## CoNbCl6 in P312, No. 149
r²SCAN+U results
calculated electronic band gap: 0.52 eV

## Nd2Si2O7 in C2/m
r²SCAN results
remark: 4f moments left out
magnetization M: 0.00 μ_B/atom

## Ba3Hf2O7 in I4/mmm, No. 139
HSE06 with spin-orbit coupling results
offset of the lowest direct bandgap above the fundamental bandgap (HSE06 hybrid functional with spin–orbit interaction): 0.03 eV
HSE06 band gap reduction due to spin-orbit coupling: 0.04 eV

## Mn5VN4 in Cmmm, No. 65
r²SCAN results
formation energy from the elements: -0.63 eV/atom

## Mn2(SO4)3 in P212121, No. 19
r²SCAN+U results
remark: the magnetic order is undecided
largest atom-resolved magnetic moment: 3.39 Bohr magnetons
magnetization: 0.00 T
magnetic energy difference ΔE = E_other − E_FM (lowest-energy other order): 0.0 meV per magnetic atom

## TlFeCl4 in P21/m, No. 11
r²SCAN+U+rVV10 results
D_calc: 4.01 g cm⁻³

## ZrNbTe4 in P2/m
r²SCAN+D4 results
remark: the magnetic order is undecided
magnetization M: 0.02 μ_B/atom

## HgTe in F-43m
r²SCAN+rVV10 results
energy released on O2 uptake: 3.04 eV per molecule
gravimetric O2 uptake in the first step: 9.7 %

## NbO2I in Pnma, No. 62
r²SCAN+rVV10 results
D_calc: 5.42 g cm⁻³
energy relative to the most stable decomposition products: -20 meV per atom
cohesive energy: 5.71 eV/atom

## K3Na2Co2F12 in Cm, No. 8
r²SCAN+U results
remark: the magnetic order is undecided
largest atom-resolved magnetic moment: 3.14 Bohr magnetons
magnetization: 0.21 T
magnetic energy difference ΔE = E_other − E_FM (lowest-energy other order): 0.0 meV per magnetic atom

## Pm6O8(O2) in C2/m, No. 12
r²SCAN results
remark: 4f moments left out
magnetization M: 0.00 μ_B/atom

## NaAuHfF6 in P-6, No. 174
HSE results
calculated E_g^dir: 3.78 eV

## TiSiO4 in P63mc, No. 186
r²SCAN results
volume per atom: 20.5 A^3/atom

## Cr2O5 in C2/c, No. 15
r²SCAN+U results
formation energy from the elements: -1.60 eV/atom

## Rh2BeAl in Fm-3m, No. 225
r²SCAN results
volume per atom: 12.0 A^3/atom

## LiTmF4 in P21/m, No. 11
r²SCAN results
remark: 4f moments left out
magnetization M: 0.00 μ_B/atom

## ordered Rb0.5K1.5S in P4mm, No. 99
r²SCAN results
formation energy from the elements: -1.20 eV/atom

## GdNi3B in Pm-3m
r²SCAN results
formation energy from the elements: -0.31 eV/atom

## RbBaGdH6 in Pmn21, No. 31
r²SCAN results
D_calc: 4.46 g cm⁻³
energy relative to the most stable decomposition products: 62 meV per atom
cohesive energy: 2.82 eV/atom

## HfTaW6Mo in P-3m1, No. 164
r²SCAN results
D_calc: 17.47 g cm⁻³
cohesive energy: 7.57 eV/atom
electronic density of states at the Fermi level N(E_F): 0.46 per eV per atom

## CsMnTe2 in I-42d, No. 122
GGA-PBE results
largest atom-resolved magnetic moment: 3.69 Bohr magnetons
magnetization: 0.00 T
magnetic energy difference ΔE = E_other − E_FM (lowest-energy other order): -5 meV per magnetic atom

## r-BS, start: r²SCAN
GW (G₀W₀@r²SCAN) results
calculated electronic band gap: 3.45 eV
lab value: optical gap = 3.1 eV (rhombohedral (r-BS), powder, absorption onset at 400 nm, p-type, UV-vis absorption)

## CdMn2O3 in Cc, No. 9, start: HSE06
G₀W₀@HSE06 results
HSE06+G0W0 band gap: 1.81 eV
smallest same-spin direct gap from G0W0 on top of HSE06: 1.81 eV
exchange splitting of the conduction band minimum from G0W0 on top of HSE06: 0.00 eV
VBM spin splitting (G0W0, HSE06 starting point): 0.00 eV

## VO(PO4) in P4/n
r²SCAN+U results
calculated E_g^dir: 2.46 eV

## CrVS3 in P-31c, No. 163
r²SCAN results
D_calc: 3.78 g cm⁻³
energy relative to the most stable decomposition products: 5 meV per atom
cohesive energy: 4.54 eV/atom

## CaFeO3 in Imma, No. 74
r²SCAN+U results
formation energy from the elements: -2.22 eV/atom

## Ta2CN in P63/mmc, No. 194
r²SCAN results
volume per atom: 10.9 A^3/atom

## LiAgO2 in C2/m, No. 12
GGA-PBEsol results
volume per atom: 10.8 A^3/atom

## monoclinic LaBO3
r²SCANh results
formation energy from the elements: -3.36 eV/atom

## Li2Cu5S5 in P3m1
r²SCAN results
volume per atom: 15.7 A^3/atom

## Sr2Pt2In in Immm, No. 71
r²SCAN results
D_calc: 8.96 g cm⁻³
energy relative to the most stable decomposition products: 42 meV per atom
cohesive energy: 4.35 eV/atom
electronic density of states at the Fermi level N(E_F): 0.51 per eV per atom

## MnO2 in C2/m, No. 12
r²SCAN+U results
volume per atom: 10.1 A^3/atom
lab value: MnO2 (P42/mnm): volume = 9.21 Å³/atom (diffraction)